First-principles data

We ran r2SCAN+rVV10 on Sn2Sb2O5 [P-3m1] (on the lattice of Ge2Sb2O5) and found that its electronic DOS g(EF) is 0.120 states/eV per atom.
When ordered HgS0.125Se0.375Te0.5 [C2/m, No. 12] is calculated with PBEsol, the density of states within about 0.4 eV of the Fermi energy is 0.458 states/eV per atom.
We ran PBEsol on ordered Cd0.5Hg0.25Zn0.25S [P3m1, No. 156] (P3m1 atomic arrangement with 10% mixed pairs) and found that its calculated density is 5.465 g/cm^3, its mean nearest-neighbour distance is 2.450 Å, its lattice parameter a is 4.038 Å and its c-axis lattice parameter is 26.64 Å.
We ran PET-OMat-S (machine-learned potential) on NiCo4Fe5 [Cmmm, No. 65] (remark: without LO-TO splitting) and found that its highest-frequency Γ mode without LO–TO splitting is 285 cm-1.
When NbTa2CN2 [P3m1, No. 156] is calculated with SevenNet-l3i5 (machine-learned potential), the formation enthalpy is -0.79 eV per atom.
We ran PET-OMat-S (machine-learned potential) on cubic rhenium(VI) oxide (under 10 GPa) and found that its V/N is 13.1 Å^3/atom. In experiments on ReO3 (Pm-3m) at ambient pressure, the volume is 13.02 Å³/atom (diffraction).
When Nb3HfSi4 [Pmmn, No. 59] is calculated with PBE, the calculated electronic band gap is 0.00 eV.
When ordered In0.5Ga0.5P0.75As0.25 [R3m, No. 160] (biaxially strained by +3% in the (0001) plane) is calculated with PET-OMat-S+D3(BJ) (machine-learned potential), the energy difference ΔE with respect to the unstrained lattice is 16.99 meV per atom and the average in-plane stress (tensile positive) is 3.720 GPa.
When PtK2C2 [P-3m1, No. 164] (biaxially strained by +2% in the (0001) plane) is calculated with PBE, the electron effective mass m* is 0.26 m_0.
We ran PBEsol on fcc copper and found that its elastic tensor component C44 is 91.48 GPa, its Hill-averaged Poisson ratio is 0.342, its isotropic aggregate VP is 5.138 km s⁻¹, its aggregate shear-wave velocity VS is 2.518 km s⁻¹ and its elastic Debye temperature θD is 373.6 K. Measurements on it find a C44 of 75 GPa (cubic, single crystal, 298 K), a Poisson's ratio of 0.33 (fcc, approximate), a longitudinal speed of sound of 5010 m/s (298 K, rolled), a transverse speed of sound of 2250 m/s (polycrystal, ultrasonic) and a Debye temperature of 310 K (fcc, 298 K).
When rhombohedral germanium(II) selenide [R3m, No. 160] is calculated with mBJ, the electron effective mass m* is 0.31 m_0.
When Al3N2P [P3m1] is calculated with PET-OMat-S (machine-learned potential), the polycrystalline shear modulus in the Voigt-Reuss-Hill approximation is 71.16 GPa, the Young's modulus (Voigt–Reuss–Hill average) is 180.3 GPa, the elastic tensor component C11 is 213.8 GPa, the elastic tensor component C12 is 71.67 GPa, the elastic tensor component C13 is 83.27 GPa and the elastic tensor component C33 is 265.5 GPa.
We ran PBE on TiSi2O6 [C222, No. 21] (biaxially strained by +2% in the (001) plane) and found that its calculated Eg (direct) is 4.113 eV.
We ran PBEsol on NbRuBa2O6 [P4/mmm, No. 123] (biaxially strained by +1.5% in the (110) plane) and found that its lattice parameter a is 4.059 Å, its c-axis lattice parameter is 8.130 Å, its calculated density is 7.002 g/cm^3, its mean nearest-neighbour distance is 2.164 Å, its minimum first-shell distance around O is 1.981 Å and its largest O–ligand distance in the first coordination shell is 2.084 Å.
When PtCoSi2 [Pmc21, No. 26] (biaxially strained by +1.5% in the (001) plane) is calculated with MACE-MPA-0 (machine-learned potential), the V/N is 13.7 Å^3/atom.
When HfO2 [P42/nmc] (+1.5% biaxial strain in the (001) plane) is calculated with HSE06@PBE, the calculated Eg (direct) is 6.375 eV. Experiment gives unstrained HfO2 (phase not stated) a smallest direct gap of 5.9 eV.